Calculated properties

With LDA (VWN), we obtain for MnBr2 [P-3m1, #164] (remark: not the ground state) a largest atomic spin magnetic moment of 4.473 μ_B. Experiment gives MnBr2 (P-3m1) an ordered moment of 5 μB (trigonal, for Mn, 1.35 K). With GW (G0W0@PBEsol), we obtain for wurtzite ZnO [P63mc, #186] (+1.5% biaxial strain in the (0001) plane) a calculated bandgap energy of 2.05 eV. Measurements on unstrained ZnO (wurtzite, P63mc) find a band gap of 3.4 eV (300 K). With PBE+D3(BJ), we obtain for HfSSe [C2/m, #12] (remark: doubtful) a static ε_r of 34.7. As measured, HfSSe (CdI2 type, P-3m1) has a static permittivity of 37 (in the basal plane, 298 K, infrared reflectance). Calculations on Ta2MgO6 [P-421m, #113] with DFT-PBEsol yield an effective mass of electrons of 1.24 m_e. Calculations on Zn4MgO5 [P3m1, #156] (P3m1 order with 10% unlike pairs) with DFT-PBEsol yield an E_rel (reference: P3m1 ordering, 20% unlike pairs) of 1.490 meV atom⁻¹. With HSE06@PBE, we obtain for GaIn3TeSe3 [P3m1, #156] (-1% uniaxial strain along [0001]) a calculated bandgap energy of 0.86 eV. Calculations on a freestanding sheet of ZrYCl2 (+2.4% biaxial strain in its plane) with DFT-PBE yield an average distance from each atom to its closest neighbor of 2.720 Å, a thickness d from the bottommost to the topmost atom of 6.007 Å, a shortest Cl nearest-neighbour distance of 2.681 Å and a maximum distance from Cl to its first-shell neighbors of 2.759 Å. With rigid-ion Morse (force field), we obtain for SnSiO4 [P2] a volume of 16.0 Å^3/atom. With DFT-PBE, we obtain for LaNi3In6 [Pmmn] a volume of 20.6 Å^3/atom. Experimentally, it has a volume of 20.12 Å³/atom (diffraction). With r2SCAN+rVV10, we obtain for AsGaSe2Te [R3m, #160] a density of states within about 0.2 eV of the Fermi energy of 0.113 states/eV per atom. Calculations on NbTi2N3 [Pmmm, #47] (+1.5% shear strain between [001] and [010]) with DFT-PBEsol yield a density of states within about 0.4 eV of the Fermi energy of 0.424 states/eV per atom, a strain energy per atom of 1.000 meV atom⁻¹ and a shear component of the stress tensor of 2.165 GPa. With PBE+D3(BJ), we obtain for BiTeCl [P63mc] (+1.6% biaxial strain in the (0001) plane, other dimensions held) a min. optical phonon freq. at Γ (imag. as negative) of 16.99 cm⁻¹. Calculations on Ta [Im-3m, #229] (+1.5% biaxial strain in the (001) plane, other dimensions held) with RPBE yield a density of states within about 0.2 eV of the Fermi energy of 1.405 states/eV per atom, an average band velocity magnitude at E_F of 5.584 10⁵ m/s and an average in-plane stress (tensile positive) of 5.792 GPa. Calculations on SnMgO2 [P4mm, #99] with PBE0@PBE yield a calculated minimum direct band gap of 3.448 eV. With SCAN, we obtain for EuSiSb2 [P3m1, #156] a magnetization M of 1.98 μB per atom. With DFT-r2SCAN, we obtain for Ta3NbN4 [C2] (+3.38% shear strain between [010] and [100]) (remark: doubtful) an effective mass of electrons of 0.58 m_e.